Calculated properties

Task: estimate the SG4 result for CuLi2IrH6 (P-3m1, No. 164).
Answer: K_0 40 GPa

Q: What does MACE-MPA-0 (machine-learned potential) give for Zr2CrIr2CuGa2 (P-4m2, No. 115)?
A: The K_0 is 173 GPa.

Q: What does PET-MAD-S 1.6 (machine-learned potential) give for Ba4SnBr10 (I4/m, No. 87)?
A: The K_0 is 29 GPa.

Q: What does PET-OMat-S (machine-learned potential) give for hexagonal FeGe (P6/mmm)?
A: The K_0 is 137 GPa.
Experiment gives it a bulk modulus of 135 GPa (hexagonal kagome parent cell, single crystal, high-pressure single-crystal XRD).

Task: estimate the r2SCAN meta-GGA result for Lu2C (P-3m1).
Answer: K_0 75 GPa

Q: What does PET-OMat-S (machine-learned potential) give for Cr5Co (Cmmm, No. 65)?
A: The K_0 is 194 GPa.

Q: What does r2SCAN meta-GGA give for YMgAl4 (F-43m)?
A: The K_0 is 77 GPa.

Q: What does PET-MAD-S 1.6 (machine-learned potential) give for Rb2BaZn2S4 (P1, No. 1)?
A: The K_0 is 29 GPa.

Q: What does PET-OMat-S (machine-learned potential) give for Co3Cu2AgSb6 (R-3, No. 148)?
A: The K_0 is 92 GPa.

Task: estimate the DFT (PBEsol) result for dilithium molybdate (Fd-3m, No. 227).
Answer: K_0 72 GPa

Q: What does PET-OMat-S (machine-learned potential) give for ScGaGe (Cmcm) (on the lattice of ScSiGe)?
A: The K_0 is 90 GPa.

Q: What does r2SCAN+D3(BJ) give for Al3Se2S (P3m1, No. 156)?
A: The K_0 is 32 GPa.

Q: What does r2SCAN meta-GGA give for manganese diboride (P6/mmm, No. 191) (same cell size and shape as NbB2)?
A: The K_0 is 63 GPa.
In experiments on unstrained MnB2 (P6/mmm), the bulk modulus is 169.9 GPa (powder, X-ray diffraction in a diamond anvil cell).

Q: What does DFT (PBEsol) give for LiIrSn2O6 (R3, No. 146) (same cell size and shape as LiIrPb2O6)?
A: The K_0 is 65 GPa.

Task: estimate the PET-OMAD-S (machine-learned potential) result for Pb3Se4 (C2/m, No. 12).
Answer: K_0 30 GPa

Q: What does SevenNet-l3i5 (machine-learned potential) give for CaGa2Sb (P4/mmm, No. 123)?
A: The K_0 is 43 GPa.

Task: estimate the MACE-MPA-0 (machine-learned potential) result for ZnCdSi2As4 (I-4, No. 82).
Answer: K_0 68 GPa

Q: What does r2SCAN meta-GGA give for SrMnAl3 (Pm-3m, No. 221)?
A: The K_0 is 75 GPa.

Q: What does DFT (PBEsol) give for Sc3Tl (Pm-3m, No. 221)?
A: The K_0 is 66 GPa.

Task: estimate the DFT (PBEsol) result for Ta6WSi (Pm-3).
Answer: K_0 218 GPa

Q: What does r2SCAN meta-GGA give for HfPd9Si2 (P4/mmm)?
A: The K_0 is 192 GPa.

Q: What does DFT (PBEsol) give for KSmS2 (R-3m, No. 166)?
A: The K_0 is 40 GPa.

Q: What does PET-MAD-S 1.6 (machine-learned potential) give for Na2MgZrSeS3 (Pm, No. 6)?
A: The K_0 is 50 GPa.

Q: What does PET-OMAD-S (machine-learned potential) give for PdRu6 (R-3m, No. 166)?
A: The K_0 is 297 GPa.

Task: estimate the PET-OMat-S (machine-learned potential) result for Sc6C2N (C2/m, No. 12).
Answer: K_0 82 GPa

Q: What does SevenNet-0 (machine-learned potential) give for RbH3Cu2S2O10 (C2/m) (remark: not the ground state)?
A: The K_0 is 29 GPa.

Task: estimate the r2SCAN meta-GGA result for Ba3HfZr2As6 (C2/m, No. 12) (same cell size and shape as Ba3HfZr2P6).
Answer: K_0 92 GPa

Task: estimate the SevenNet-l3i5 (machine-learned potential) result for Fe4CoAl5 (P4/mmm).
Answer: K_0 194 GPa

Q: What does r2SCAN+D3(BJ) give for nickel diselenide (P-3m1, No. 164)?
A: The K_0 is 63 GPa.

Task: estimate the DFT (PBEsol) result for Ti2Cd (P6_3/mmc, No. 194).
Answer: K_0 99 GPa

Q: What does MACE-MPA-0 (machine-learned potential) give for WRh2Co (Cmcm, No. 63)?
A: The K_0 is 310 GPa.

Task: estimate the DFT (PBEsol) result for Au5Zn (P-62m, No. 189).
Answer: K_0 165 GPa